## stibnite-type Bi2S3, atomically thin sheet, thickness 1 layer
r²SCAN+D3(BJ) results
calculated minimum vertical band gap: 1.932 eV
lab value: Bi2S3 (Pnma): smallest direct gap = 1.7 eV (electrodeposited film)

## beta-InSe (P63/mmc)
r²SCAN+rVV10 results
calculated minimum vertical band gap: 0.788 eV
lab value: band gap = 1.27 eV (300 K, optical absorption)

## (11-20) rhombohedral TiSiC2 surface (R3m), film 8.0 angstroms in thickness
HSE03 results
calculated minimum vertical band gap: 1.361 eV

## (100) orthorhombic GaInAsSb surface (Pmm2), film 10.9 angstroms in thickness
HSEsol results
calculated minimum vertical band gap: 1.017 eV

## TiO2, slab cut parallel to the (001) plane, ~9 Å thick, outermost O replaced by S
DFT (LDA) results
calculated minimum vertical band gap: 0.518 eV

## α-SnS
PBE0@PBE results
calculated minimum vertical band gap: 2.190 eV
lab value: smallest direct gap = 1.3 eV (orthorhombic, bulk)

## chalcopyrite GaLiTe2 (I-42d)
HSEsol results
calculated minimum vertical band gap: 2.291 eV
lab value: band gap = 2.41 eV

## (001) orthorhombic BaF2 surface, film 8.0 angstroms in thickness
HSE03 results
calculated minimum vertical band gap: 7.533 eV
lab value: bulk BaF2 (Fm-3m): smallest direct gap = 11.0 eV (far-UV reflectance)

## (100) orthorhombic Pb3Se2Te surface (Immm), film 8.9 angstroms in thickness
DFT-PBEsol results
calculated minimum vertical band gap: 0.788 eV

## (10-10) 4H-ZnS surface, film 16.7 angstroms in thickness
HSE06@PBE results
calculated minimum vertical band gap: 2.964 eV
lab value: bulk ZnS (4H, P63mc): band gap = 3.85 eV

## BiSbSeTe2 (P21/m), sheet, 2 layers
HSE06@PBE results
calculated minimum vertical band gap: 0.806 eV

## (010) orthorhombic AuLi3S2 surface (Ibam), film 5.6 angstroms in thickness
HSE06@PBE results
calculated minimum vertical band gap: 3.106 eV

## Y4CdAs4S (R3m)
DFT-PBE results
calculated minimum vertical band gap: 1.470 eV

## HfS3 (P21/m), sheet, 1 layer
PBE+D3(BJ) results
calculated minimum vertical band gap: 1.147 eV
lab value: HfS3 (monoclinic ZrSe3-type, P21/m): smallest direct gap = 2.3 eV (nanostructure, UV-vis-NIR absorption)

## (100) tetragonal HfO2 surface (P42/nmc), film 14.4 angstroms in thickness
DFT-PBE results
calculated minimum vertical band gap: 3.910 eV
lab value: bulk HfO2 (phase not stated): smallest direct gap = 5.9 eV

## CuPt-ordered In2PAs (R3m), (11-20) surface, 6.3 Å film
DFT-HSE06 results
calculated minimum vertical band gap: 1.401 eV

## (100) monoclinic TeSe surface (C2), film 22.3 angstroms in thickness
HSE06@PBE results
calculated minimum vertical band gap: 0.856 eV
lab value: bulk Se0.5Te0.5 (alloy, P3121): optical gap = 0.75 eV (approximate, nominal composition, optical absorption)

## CuIn2PS2 (I-4m2), (100) surface, 8.0 Å film
revPBE results
calculated minimum vertical band gap: 0.377 eV

## rhombohedral BiAsSeTe2 (R3m), atomically thin sheet, thickness of 2 layers
DFT-PBE results
calculated minimum vertical band gap: 0.574 eV

## Al5P3N2 (R3m), (11-20) surface, 7.2 Å film
DFT-HSE06 results
calculated minimum vertical band gap: 2.455 eV

## rhombohedral Sb2Se3, atomically thin sheet, thickness 1 layer
r²SCAN+D4 results
calculated minimum vertical band gap: 1.041 eV
lab value: bulk Sb2Se3 (phase not stated): smallest direct gap = 1.17 eV (polycrystal, stoichiometric)

## CsCl-type CsBr (Pm-3m), (110) surface, 15.0 Å film
PBE+D3(BJ) results
calculated minimum vertical band gap: 4.102 eV
lab value: bulk CsBr (Pm-3m): band gap = 7.3 eV

## (010) orthorhombic InSc4N5 surface (Immm), film 6.8 angstroms in thickness
DFT-r2SCAN results
calculated minimum vertical band gap: 1.234 eV

## In3GaAlP5 (R3m), (11-20) surface, 8.1 Å film
HSE03 results
calculated minimum vertical band gap: 2.166 eV

## (11-20) trigonal ZnMgO2 surface (P3m1), film 8.2 angstroms in thickness
DFT-PBE results
calculated minimum vertical band gap: 2.174 eV
lab value: ZnMgO2 (alloy, P63mc): band gap = 4.5 eV (film)

## 2H-GaS, atomically thin sheet, thickness 1 layer
r²SCAN+D3(BJ)-ATM results
calculated minimum vertical band gap: 3.259 eV
lab value: bulk GaS (hexagonal layered, P63/mmc): smallest direct gap = 3.1 eV

## Mg2Ge3O8, (100) film, about 10 Å thick (on the ordered crystal's own axes), with Sn for the outermost Mg
LAK results
calculated minimum vertical band gap: 4.143 eV

## lonsdaleite (C) (P63/mmc), (0001) surface, 18.7 Å film, hydrogen-capped
non-SCC DFTB+LJ (tight binding) results
calculated minimum vertical band gap: 7.635 eV
lab value: bulk C (diamond, Fd-3m): smallest direct gap = 7.12 eV (onset of direct absorption, natural diamond, optical absorption)

## trigonal Al3P2As (P3m1)
TPSS results
calculated minimum vertical band gap: 2.579 eV

## monoclinic Sb2SeTe2 (Cm), atomically thin sheet, thickness of 2 layers
rev-vdW-DF2 results
calculated minimum vertical band gap: 0.423 eV
lab value: bulk Sb2SeTe2 (alloy, R-3m): band gap = 0.38 eV (4.2 K, infrared transmission)

## trigonal Mg3SSeTe (P3m1)
DFT-PBE results
calculated minimum vertical band gap: 1.426 eV

## (111) SnCs2I6 double perovskite surface, film 20.0 angstroms in thickness
revPBE results
calculated minimum vertical band gap: 0.441 eV